Calculated properties

Crystal, Symmetry, System, measured, Method, Result
NaSbS2, R-3m, -, NaSbS2 (P-1): volume 23.95 Å³/atom (diffraction), rev-vdW-DF2, mean atomic volume 22.7 A^3/atom
KLaTiBiO6, F-43m, -, -, PBEsol, density of states within about 0.2 eV of the Fermi energy 0.199 states/eV per atom
ordered Mg0.25Cd0.25Zn0.5O, P3m1, (0001)-plane biaxial strain: +0.75%, -, PBEsol, mean atomic volume 13.0 A^3/atom
tetragonal Nb5Ge3, -, -, -, LDA, density of states within about 0.4 eV of the Fermi energy 0.451 states/eV per atom
C, -, "sheet, -2.4% biaxial strain in its plane", -, PBE, strain energy per atom 41.59 meV/atom; mean in-plane stress (σ_xx + σ_yy)/2 (negative in compression) -11.13 N/m
Pb3Si5C4, P3m1, -, -, PBEsol, mass density 6.607 g/cc; average nearest-neighbor distance 2.068 Å; unit cell dimension a 3.360 Å; lattice parameter c 20.82 Å; mean distance between the Pb site and its first-shell neighbors 2.896 Å
Sc5PtSb3, P6_3/mcm, -, -, LAK, density of states within about 0.4 eV of the Fermi energy 0.803 states/eV per atom
ordered Sc0.5Al0.5N, P3m1, -, -, r2SCAN, mean atomic volume 12.4 A^3/atom
Mg2Ag3In3, P-6m2, (0001)-plane biaxial strain: -1.2%, -, PBE, unit cell dimension a 6.278 Å; lattice parameter c 4.823 Å; mass density 7.229 g/cc; average nearest-neighbor distance 3.003 Å; shortest Mg nearest-neighbour distance 2.977 Å; first-shell Mg bond distance (max.) 3.140 Å
MoS2, -, "two-dimensional structure, +2.4% equibiaxial in-plane strain", -, PBE, orientationally averaged effective hole mass (harmonic average) 1.869 mₑ; strain energy per atom 15.83 meV/atom; mean in-plane stress (σ_xx + σ_yy)/2 (negative in compression) 3.595 N/m
Li4SiCS6, C2, -, -, PBE, E_f -0.81 eV atom⁻¹
Ba2PCl, R-3m, "+4.5% [1-100] uniaxial strain, lateral dimensions fixed", -, LDA, average nearest-neighbor distance 3.181 Å; shortest P nearest-neighbour distance 3.140 Å; first-shell P bond distance (max.) 3.187 Å
ordered Zr0.5Hf0.5Mo2N3, P-3m1, -2% uniaxial strain parallel to [0001], -, PBEsol, density of states within about 0.4 eV of the Fermi energy 0.347 states/eV per atom; strain energy per atom 8.690 meV/atom; axial stress under uniaxial loading (tensile positive) -13.02 GPa
Hf3NbO8, P-4m2, (001)-plane biaxial strain: +2%, -, PET-OMat-S (machine-learned potential), mean atomic volume 11.5 A^3/atom
In2Te3, -, "two-dimensional structure, +2% equibiaxial in-plane strain", -, PBEsol, work function φ 5.49 eV
Ga3BAs4, P-43m, -, -, GFN1-xTB (tight binding), shear modulus (VRH average) 31.99 GPa; aggregate Young's modulus Y (VRH) 83.15 GPa; C11 102.8 GPa; C12 52.35 GPa; C44 37.50 GPa; Poisson's ratio ν_H in the Hill approximation 0.300